Computed values

Calculations on TiMo5Al2C4 [P3m1] with PBEsol yield a volume of 12.2 Å³ per atom.
With MACE-MPA-0+D3(BJ) (machine-learned potential), we obtain for ErOF [R-3m] a volume of 12.9 Å³ per atom.
With Stillinger-Weber (force field), we obtain for CdZnSeTe [Pmm2] ((001) plane strained biaxially by +1%) a volume of 28.3 Å³ per atom.
Experimentally, unstrained AlN (P63mc) has a volume of 10.43 Å³/atom (diffraction). Calculations on wurtzite AlN (uniaxial strain ∥ [0001]: -1%) with MEAM (force field) yield a volume of 10.4 Å³ per atom.
In experiments on unstrained AgTlSe2 (P-31m), the volume is 28.01 Å³/atom (diffraction). Calculations on AgTlSe2 [R-3m] ((11-20) plane strained biaxially by +1.2%) with r²SCAN yield a volume of 23.6 Å³ per atom.
With MACE-MPA-0+D3(BJ) (machine-learned potential), we obtain for La2Zr2O5Te2 [I4/mmm] (external pressure of 6 GPa) a volume of 19.2 Å³ per atom.
With SevenNet-0 (machine-learned potential), we obtain for eta-Ti3N2 a volume of 11.2 Å³ per atom.
Calculations on V2BC [Amm2] with r²SCAN yield a volume of 8.6 Å³ per atom.